DFT results

| Compound | Symmetry | Case | Functional | Result | measured |
|---|---|---|---|---|---|
| In<sub>2</sub>GaAlN<sub>4</sub> | Cm | - | GGA-PBEsol | calculated E<sub>g</sub>^dir 0.692 eV | - |
| Mo<sub>2</sub>GeSi<sub>3</sub> | Amm2 | uniaxially strained by -0.8% along [100] | r2SCAN meta-GGA | longest Mo–neighbour distance in the first coordination sphere 2.714 angstrom; average transverse strain 0.109 % | - |
| rhombohedral LaO6RuSr2 | R-3, rhombohedral | - | MACE-MPA-0 (machine-learned potential) | Voigt–Reuss–Hill shear modulus 35.23 GPa; Hill-averaged Young's modulus 95.89 GPa; elastic tensor component C<sub>11</sub> 197.9 GPa; elastic tensor component C<sub>12</sub> 97.97 GPa; elastic tensor component C<sub>13</sub> 73.99 GPa; elastic tensor component C<sub>33</sub> 160.0 GPa | - |
| Zr<sub>2</sub>PtCu | P4/mmm | - | GGA-PBEsol | a 3.311 angstrom; c 6.379 angstrom; density 10.48 g/cm^3; average nearest-neighbor distance 2.823 angstrom | - |
| ZnReS4 | P2/m | at 6 GPa | GGA-PBEsol | atomic volume 15.8 Å^3/atom | - |
| K5Cl4I | P4/mmm | - | GGA-PBE | lowest optical-branch frequency at the BZ center (negative for an imaginary mode) -36.43 1/cm | - |
| GeZrTi<sub>2</sub>O<sub>8</sub> | Imm2 | - | SevenNet-0 (machine-learned potential) | atomic volume 11.1 Å^3/atom | - |
| Br<sub>2</sub>Cl<sub>3</sub>F<sub>3</sub> | Cm | under biaxial strain of +1.5% in the (001) plane | PBE+D3(BJ) | a 8.805 angstrom; lattice parameter b 6.729 angstrom; c 6.422 angstrom; density 2.823 g/cm^3; average nearest-neighbor distance 2.088 angstrom; shortest center-to-vertex distance in the Br coordination polyhedron 1.854 angstrom | - |
| TaNbP2 | Imm2 | -1% uniaxial strain along [100] | GGA-PBE | calculated band gap E<sub>g</sub> 0.00 eV | - |
| PtSe<sub>2</sub> | - | two-dimensional crystal, uniaxial strain ε<sub>yy</sub> = +0.5%, y in-plane and ⊥ shortest lattice vector | HSEsol | calculated E<sub>g</sub>^dir 2.179 eV | - |
| In2O3 | Pbcn | +1.5% biaxial strain in the (001) plane, other dimensions held | PBE0@PBE | calculated band gap E<sub>g</sub> 2.93 eV | unstrained In2O3 (Ia-3): band gap 2.7 eV |
| Ga3NAs2 | I-4m2 | - | GGA-PBE | lowest optical-branch frequency at the BZ center (negative for an imaginary mode) 66.64 1/cm | - |
| NaBS<sub>2</sub> | R3m | - | GGA-PBEsol | atomic volume 17.4 Å^3/atom | NaBS2 (R-3c): volume 20.65 Å³/atom (diffraction) |
| Ni2In-type Cu<sub>2</sub>In | - | - | PW91 | enthalpy of formation 0.11 eV per atom | formation enthalpy -24 kJ/mol, or -0.0829 eV/atom (η) |
| CoV<sub>2</sub>Se<sub>4</sub> | C2/m | uniaxially strained by +2% along [100] | r2SCAN meta-GGA | atomic volume 17.0 Å^3/atom | - |
| ZrS<sub>2</sub> | - | two-dimensional crystal, -1.5% uniaxial strain along the shortest lattice vector | SCAN | valence band maximum below the vacuum level 6.73 eV | - |